{"formula": "InAs", "case": "W_In center, 1 out of 16", "xc": "r2SCAN+D3(BJ)", "substitution energy [eV]": 3.4}
{"formula": "Fe2AlSi", "sg": "P4/mmm", "xc": "MACE-MPA-0 (machine-learned potential)", "remark": "without LO-TO splitting", "highest zone-center phonon [cm⁻¹]": 326}
{"formula": "ScAu3", "sg": "Pmmn", "xc": "HSE03", "calculated band gap [eV]": 0.0}
{"formula": "MgAgZn2", "sg": "I-4m2", "case": "neutral Vac_Zn center (site 1 of 2), 32-atom host supercell, chemical potentials taken from the elemental phases", "xc": "HSE06", "remark": "doubtful: it includes the strain energy of another functional's geometry", "formation energy [eV]": 0.8}
{"formula": "ZrV4Mo", "sg": "F-43m", "xc": "HISS", "density of states within about 0.4 eV of the Fermi level [states/eV per atom]": 0.880}
{"formula": "ZrNbCN", "sg": "P4mm", "xc": "HSE06", "formation energy [eV per atom]": -1.2}
{"formula": "CaZrP2", "sg": "R3m", "xc": "optB86b-vdW", "calculated band gap [eV]": 0.0}
{"formula": "TaWMoCo9", "sg": "R3m", "case": "Zr_Ta center, 1 out of 4", "xc": "r2SCAN+SOC", "density of states within about 0.4 eV of the Fermi level [states/eV per atom]": 0.844}
{"formula": "SnGeSi6", "sg": "Pmm2", "case": "neutral Vac_Sn center, 32-atom host supercell, chemical potentials taken from the elemental phases", "xc": "optB86b-vdW", "remark": "doubtful: it includes the strain energy of another functional's geometry", "formation energy [eV]": 2.0}
{"formula": "Nb9Pd25Ge2", "sg": "Immm", "case": "middle dopant–dopant configuration", "xc": "r2SCAN+rVV10", "density of states within about 0.4 eV of the Fermi level [states/eV per atom]": 0.483, "interaction energy of the pair (negative for attraction) [eV]": 0.084}
{"formula": "Rb2MnHgCl6", "sg": "Fm-3m", "case": "(100)-oriented surface, film thickness 14.4 Å", "xc": "r²SCAN", "remark": "not the ground state", "largest spin moment on one atom [μB]": 4.493}
{"formula": "Fr2Tl3I5", "sg": "C2/m", "case": "(010) surface, 7.6 Å film", "xc": "PBEsol", "ionization energy [eV]": 4.7}
{"formula": "Sc10Ga3Sb3", "sg": "P-62m", "xc": "r²SCAN", "density of states within about 0.4 eV of the Fermi level [states/eV per atom]": 0.683}
{"formula": "AgAlS2", "sg": "P3m1", "case": "Fe_Ag center, 1 out of 9", "xc": "r²SCAN", "substitution energy [eV]": 1.1}
{"formula": "Ge5C3", "sg": "I-42m", "xc": "PET-OMAD-S+D3(BJ) (machine-learned potential)", "volume [Å³ per atom]": 14}
{"formula": "Ag3Sn", "sg": "I4/mmm", "xc": "r²SCAN", "volume [Å³ per atom]": 19, "lab value": "Ag3Sn (Pmmn): volume 18.49 Å³/atom (diffraction)"}